DFT results

Crystal  Space group  System  measured  Method  Remark  Result
MgGeSb2  Pna2_1  -0.5% biaxial strain in the (001) plane  -  DFT (PBE)  -  hole effective mass (harmonic mean over directions) 0.104 mₑ
AlCl3  C2/m  at 4 GPa  -  GW (G0W0 from PBE)  -  calculated lowest direct bandgap 7.504 eV
GeBi2Se2Te2  Imm2  -  -  PET-OMAD-S (machine-learned potential)  -  V/N 30.2 Å³/atom
c-BP  -  +1.6% biaxial strain in the (001) plane  unstrained BP (F-43m): band gap 2.2 eV (powder, optical spectroscopy)  GW (G0W0 from PBE)  -  calculated band gap E_g 1.69 eV
LiCo3C  Pm-3m  -  -  DFT (PBEsol)  -  magnetization M 0.41 Bohr magnetons per atom
ScGaN2  P3m1  -  -  DFT (PBE)  -  electron band mass 0.21 mₑ
YAlN2  P3m1  -  -  AM05  -  enthalpy of formation -1.41 eV/atom
HfMoN2  P-6  +3% uniaxial strain along [0001], other dimensions held  -  WC  -  electronic DOS in a window of about ±0.4 eV centered on the Fermi energy 0.211 states/eV per atom; energy difference ΔE with respect to the unstrained lattice 18.20 meV atom⁻¹; σ_uniaxial (tensile > 0) 16.14 GPa
ordered FeS0.25Te0.75  I4mm  -  -  PBE+D3(BJ)  -  enthalpy of formation -0.15 eV/atom
ordered VSe0.5S0.5  P-6m2  -  -  DFT (PBE)  not the ground state  enthalpy of formation -0.63 eV/atom
MgZn2S3  P3m1  -  -  DFT-LDA  -  enthalpy of formation -1.09 eV/atom
ordered MoSe1.5Te0.5  P-6m2  P3m1 order with 15% unlike pairs  -  PBE+D3(BJ)  -  volumetric mass density 7.445 g/cc; average nearest-neighbor distance 2.560 Å; lattice parameter a 3.327 Å; unit-cell parameter c 25.89 Å
HfTi3O8  Immm  +1.5% biaxial strain in the (001) plane  -  GLLB-SC  -  calculated band gap E_g 3.93 eV
NbO2  C2/m  +2.25% biaxial strain in the (001) plane  unstrained NbO2 (I41/a): band gap 0.88 eV  DFT (PBEsol)  -  calculated band gap E_g 0.00 eV
BiCu  P6_3/mmc  -  -  DFT (PBE)  doubtful  unscreened plasma frequency along c 8.004 eV
CaZn2P2  P-3m1  +1.5% biaxial strain in the (10-10) plane  -  MACE-MPA-0+D3(BJ) (machine-learned potential)  without LO-TO splitting  ω_max(Γ) 291 cm⁻¹